Simulation summary

- ordered BaTa₀.₅Nb₀.₅O₃ (space group Fm3̄m): DFT-r2SCAN density of states within about 0.4 eV of the Fermi level 0.268 states/eV per atom
- indium aluminum selenide (InAlSe₃) (space group R3m): HSE06+D3(BJ) computed smallest direct gap 1.614 eV, hole mass (harmonic mean over directions) 0.749 m_e
- Ta4WRu3 (space group I4/mmm), neutral Ta vacancy, 32-atom cell: DFT-r2SCAN mean outward shift of the defect site's first shell of neighbours -0.005 Å, largest shift of a host atom 0.099 Å
- intermetallic Co₃PtNi₂, slab cut parallel to the (001) plane, approximately 10 Å thick, with Ru on the outermost Co sites: DFT-PBEsol spin polarisation near the Fermi level -27.88 %, largest spin moment on one atom 1.768 μB
- Sr2Mg5In3 (space group P-4m2), neutral In-on-Mg antisite (site 4 of 4), 30-atom cell: HSE12s density of states within about 0.4 eV of the Fermi level 0.393 states/eV per atom
- intermetallic Au₆In₅Bi (space group R32): DFT-HSE06 (remark: doubtful) energy of mixing from AuBi and AuIn in the P63/mmc structure -4.372 meV/atom
- intermetallic Pd₅Al₂ (space group C2/c), (001)-oriented surface, 10.7 Å thick layer: DFT-r2SCAN mean distance to the nearest neighbour 2.471 Å, distance between the film's outermost nuclei 9.649 Å, shortest distance between two atoms 2.371 Å
- iridium tungsten oxide (Ir₃WO₈) (space group Immm): vdW-DF-cx density of states within about 0.4 eV of the Fermi level 0.447 states/eV per atom
- intermetallic CuBi, Ge atom occupying a Bi lattice site (11-fold site) in a sheet, 1/16 substitution: r²SCAN+SOC density of states within about 0.4 eV of the Fermi level 0.293 states/eV per atom
- ordered In₀.₈Ga₀.₂Te₀.₆Se₀.₄ (space group Cm), neutral Se vacancy (next to 3 Ga and 3 In), pure-element reservoirs, 30-atom supercell: DFT-PBEsol formation energy 1.41 eV
- L21 MnCo₂Al, Fe atom occupying a Mn lattice site, 1/8 substitution: DFT-HSE06 (remark: doubtful: it includes the strain energy of another functional's geometry) substitution energy -1.12 eV
- ordered Mg₂Sn₀.₅Si₀.₅O₄ (space group C2/m), neutral Si self-interstitial, 28-atom supercell: DD-RSH-CAM computed widest gap near the Fermi level 3.124 eV, computed gap between filled and empty levels 3.124 eV
- Ti5Sb3 (space group I4/mcm), (101) surface, 7.2 Å film: MS-B86bl (remark: doubtful: it includes the strain energy of another functional's geometry) surface energy 1.08 J/m2
- sodium magnesium copper fluoride (NaMgCuF₆) (space group P312), neutral Cu self-interstitial, pure-element reservoirs, 27-atom supercell: DFT-PBEsol formation energy -1.55 eV
- intermetallic CoNi₅ (space group P4/mmm), (110)-oriented surface, 6.9 Å thick layer: DFT-HSE06 (remark: doubtful: the run may have ended in a false, metastable or unconverged electronic or spin state) density of states within about 0.2 eV of the Fermi level 0.173 states/eV per atom, spin polarisation near the Fermi level -4.58 %, largest spin moment on one atom 2.251 μB
- barium copper oxide (BaCu₂O₂) (space group I4₁/amd): DFT-PBEsol volume 16.2 Å³/atom [measured: volume 16.48 Å³/atom (diffraction)]